We ran PET-OMat-S (machine-learned potential) on AgCo2 (space group P-3m1, trigonal) and found that its Hill shear modulus is 56.69 GPa, its E_VRH is 150.0 GPa, its elastic tensor component C11 is 258.6 GPa, its elastic tensor component C12 is 117.3 GPa, its elastic tensor component C13 is 75.08 GPa and its elastic tensor component C33 is 231.6 GPa. When Zr3Co3Ge2Si (space group P-6, hexagonal) is calculated with SevenNet-l3i5 (machine-learned potential) (remark: without LO-TO splitting), the ω_max(Γ) is 363 cm-1. We ran PBE on SnGeSeTe (space group R3m, rhombohedral) and found that its a is 4.240 Å, its c is 21.70 Å, its calculated density is 5.866 g cm⁻³, its mean nearest-neighbor separation is 2.867 Å, its shortest bond length from Se to its first coordination sphere is 2.864 Å and its longest Se–neighbour distance in the first coordination sphere is 3.110 Å. When a two-dimensional crystal of MnFeBr4 is calculated with PBEsol, the a is 3.713 Å, the b-axis lattice constant is 6.477 Å, the mean nearest-neighbor separation is 2.601 Å and the thickness between the outermost atoms is 3.002 Å. When TiInO3 (space group R3c, rhombohedral) is calculated with SevenNet-l3i5 (machine-learned potential) (remark: without LO-TO splitting), the ω_max(Γ) is 561 cm-1. When a two-dimensional crystal of TiMo3S6Se2 is calculated with PBE (remark: doubtful: the gap is so narrow that the bands may be crossed or inverted), the calculated minimum direct band gap is 0.151 eV. When 1T-platinum ditelluride is calculated with r2SCAN+D3(BJ), the calculated density is 10.10 g cm⁻³, the mean nearest-neighbor separation is 2.700 Å, the a is 4.041 Å, the c is 5.232 Å and the mean bond length between the Te site and its 3 nearest neighbours is 2.700 Å. As measured, it has a density of 10.16 g/cm³ (moncheite) and a = 4.023, c = 5.22 Å (CdI2 type, single crystal). We ran r2SCAN+D3(BJ) on tetrabromogermane (GeBr4) (space group P-43m, cubic) (+1.5% biaxial strain in the (001) plane) and found that its mean atomic volume is 36.6 Å³ per atom. Experimentally, unstrained GeBr4 (P21/c) has a volume of 34.68 Å³/atom (93 K, diffraction). When manganous carbonate (MnCO3) (space group R-3c, rhombohedral) (at 5 GPa) is calculated with PBEsol, the largest on-site spin moment is 4.483 μ_B. Experiment gives MnCO3 (calcite, R-3c) at ambient pressure an ordered moment of 5 μB (for Mn). We ran HSE06@PBE on CaPbZr2S6 (space group Pmm2, orthorhombic) and found that its calculated bandgap is 1.84 eV. We ran PBE+D3(BJ) on WMo3S4Se4 (space group P3m1, trigonal) (+1.5% uniaxial strain along [11-20]) and found that its strain energy per atom is 2.456 meV per atom and its applied uniaxial stress (σ > 0 for tension) is 2.872 GPa. We ran MACE-MPA-0 (machine-learned potential) on Fe2SnPb (space group P-6m2, hexagonal) and found that its K0 is 95 GPa. We ran WC on aluminium diboride (AlB2) (space group P6/mmm, hexagonal) (+0.75% biaxial strain in the (10-10) plane) and found that its density of states within about 0.2 eV of the Fermi energy is 0.128 states/eV per atom, its strain energy per atom is 1.453 meV per atom and its average in-plane normal stress (+ tensile, − compressive) is 3.375 GPa. When Li4MnCo3O8 (space group R-3m) (-3% biaxial strain in the (0001) plane) is calculated with PBEsol, the magnetic moment per atom is 0.13 μB per atom. We ran PBE on iron platinum (FePt) (space group R-3m, rhombohedral) and found that its magnetic moment per atom is 1.56 μB per atom. Experiment gives FePt (P4/mmm) a saturation moment per atom of 1.7 μB (magnetization). When ZrTi3Si2Ge2 (space group Pm, monoclinic) is calculated with revPBE, the density of states within about 0.2 eV of the Fermi energy is 0.418 states/eV per atom. We ran PW91 on Sn4SeTe3 (space group R-3m, rhombohedral) (remark: doubtful: it includes the strain energy of another functional's geometry) and found that its E_f is -0.30 eV per atom. We ran HSE06 on Ge2TeSe (space group Pmc21) and found that its calculated bandgap is 0.88 eV. When MnP-type iron(III) phosphide (space group Pnma, orthorhombic) is calculated with r2SCAN+rVV10, the density of states within about 0.4 eV of the Fermi energy is 0.173 states/eV per atom and the largest on-site spin moment is 1.273 μ_B. Measurements on it find an ordered moment of 0.41 μB (MnP type, for Fe, double helix). When GaAlN2 (space group P3m1, trigonal) (-1.5% biaxial strain in the (11-20) plane) is calculated with PBE, the orientationally averaged effective hole mass (harmonic average) is 0.705 m_e, the strain energy per atom is 6.151 meV per atom and the average in-plane normal stress (+ tensile, − compressive) is -5.803 GPa. When GeSiO4 (space group P321, trigonal) (P321 order with 62% unlike pairs) is calculated with r2SCAN, the E_f is -2.38 eV per atom. When B1 sodium fluoride is calculated with HSE06@PBE, the calculated minimum direct band gap is 8.245 eV. Experiment gives it a band gap of 11.5 eV. When MnCoSn2O6 (space group R3, rhombohedral) (-3.6% biaxial strain in the (0001) plane) is calculated with PBEsol, the density of states within about 0.2 eV of the Fermi energy is 0.587 states/eV per atom, the spin polarization near the Fermi level is 97.06 %, the largest on-site spin moment is 4.126 μ_B, the strain energy per atom is 26.96 meV per atom and the average in-plane normal stress (+ tensile, − compressive) is -10.32 GPa. When bcc elemental tantalum is calculated with PBE, the a is 3.321 Å, the calculated density is 16.40 g cm⁻³ and the mean nearest-neighbor separation is 2.876 Å. In the lab, it shows a = 3.3 Å (cubic) and a density of 16.4 g/cm³ (cubic).